{"compound": "Mn5Pd", "space_group": "P4/mmm", "method": "PBEsol+SOC", "remark": "doubtful", "net moment [μB per atom]": 0.5}
{"compound": "Sr3CaSe8", "space_group": "P2", "method": "PET-OMat-S (machine-learned potential)", "volume [Å³ per atom]": 29}
{"compound": "RbKAuAs", "space_group": "P2_1/m", "method": "OFR2", "computed smallest direct gap [eV]": 1.075}
{"compound": "Sc2AlN3", "space_group": "Immm", "system": "under uniaxial strain of -1% in the [001] direction", "method": "PET-MAD-S 1.6+D3(BJ) (machine-learned potential)", "volume [Å³ per atom]": 10}
{"compound": "GaAl3PAs3", "space_group": "Cm", "system": "-1.5% (010) biaxial strain", "method": "DFT (PBEsol)", "volume [Å³ per atom]": 22}
{"compound": "Sc4InYN6", "space_group": "C2/m", "method": "DSH", "computed band gap [eV]": 2.1}
{"compound": "Y2HfO5", "space_group": "Cmcm", "system": "fixed La2HfO5 cell", "method": "r2SCAN meta-GGA", "mean distance to the nearest neighbour [Å]": 2.186, "mean distance from the Y site to its 6 nearest neighbours [Å]": 2.378}
{"compound": "AcSCl", "space_group": "F-43m", "system": "-0.5% (111) biaxial strain", "method": "r2SCAN meta-GGA", "lowest optical phonon at the zone centre (negative if imaginary) [cm⁻¹]": 151.3, "mean electronic relative permittivity": 4.336, "long-wavelength refractive index (mean over directions)": 2.082, "birefringence (extraordinary less ordinary index)": -0.001}
{"compound": "SrZn4S5", "space_group": "C2/m", "method": "HSE06 hybrid DFT", "computed smallest direct gap [eV]": 2.189}
{"compound": "CaOsPtSi2", "space_group": "I-4m2", "method": "HSE06 hybrid DFT", "volume [Å³ per atom]": 17}
{"compound": "Ru3Zn", "space_group": "P-6m2", "system": "+1% (10-10) biaxial strain", "method": "DFT (PBEsol)", "remark": "without LO-TO splitting", "top optical phonon [cm⁻¹]": 272}
{"compound": "orthorhombic YAlO3", "method": "PET-OMat-S (machine-learned potential)", "volume [Å³ per atom]": 10, "experiment": "YAlO3 (P63/mmc): volume 12.34 Å³/atom (diffraction)"}
{"compound": "TaRhNi", "space_group": "P6_3/mmc", "method": "HSE06 hybrid DFT", "computed band gap [eV]": 0.0}
{"compound": "Au2Ge2BiSb", "space_group": "Pm", "system": "under uniaxial strain of -1% in the [001] direction", "method": "r2SCAN meta-GGA", "remark": "doubtful: the k-mesh, or the interpolation on it, may be too coarse", "lattice constant b [Å]": 4.049, "lattice constant c [Å]": 6.680}
{"compound": "LiBeP", "space_group": "R-3m", "method": "DFT (PBEsol)", "elastic constant C13 [GPa]": 26.71, "elastic constant C33 [GPa]": 118.0, "elastic constant C44 [GPa]": 46.95, "Poisson's ratio (Hill average)": 0.184, "longitudinal speed of sound in a polycrystal [km/s]": 8.452, "transverse speed of sound in a polycrystal [km/s]": 5.259}
{"compound": "theta-Al2O3", "space_group": "C2/m", "method": "rigid-ion Morse (force field)", "volume [Å³ per atom]": 9, "experiment": "volume 9.37 Å³/atom (diffraction)"}
{"compound": "CaLaPd2As2", "space_group": "P-3m1", "system": "+3.6% uniaxial strain along [11-20]", "method": "r2SCAN meta-GGA", "volume [Å³ per atom]": 22}
{"compound": "LiYSSe", "space_group": "R3m", "method": "MACE-MPA-0 (machine-learned potential)", "volume [Å³ per atom]": 22}
{"compound": "Zn2STe", "space_group": "P3m1", "system": "+2.4% (11-20) biaxial strain", "method": "DFT (PBEsol)", "volume [Å³ per atom]": 24}
{"compound": "Ga7P2Bi2Sb3", "space_group": "R3m", "method": "SevenNet-l3i5 (machine-learned potential)", "shear modulus (Hill average) [GPa]": 19.50, "Young's modulus (Hill average) [GPa]": 50.78, "elastic constant C11 [GPa]": 66.02, "elastic constant C12 [GPa]": 29.06, "elastic constant C13 [GPa]": 28.04, "elastic constant C33 [GPa]": 85.15}
{"compound": "GaSH", "space_group": "P-6m2", "method": "HISS", "density of states within about 0.2 eV of the Fermi level [states/eV per atom]": 0.184, "mean Fermi velocity [10⁵ m/s]": 8.872}
{"compound": "MgCu2HfTe4", "space_group": "I-42m", "method": "DFT (PBEsol)", "energy of formation [eV per atom]": -0.3}
{"compound": "Rb3AuSeS", "space_group": "R3c", "method": "DFT (PBEsol)", "elastic constant C33 [GPa]": 32.35, "elastic constant C44 [GPa]": 6.94, "Poisson's ratio (Hill average)": 0.326, "longitudinal speed of sound in a polycrystal [km/s]": 2.541, "transverse speed of sound in a polycrystal [km/s]": 1.291, "elastic Debye temperature [K]": 130.0}
{"compound": "RbLiTe", "space_group": "P-6m2", "method": "AM05", "mean electron mass [electron masses]": 0.26}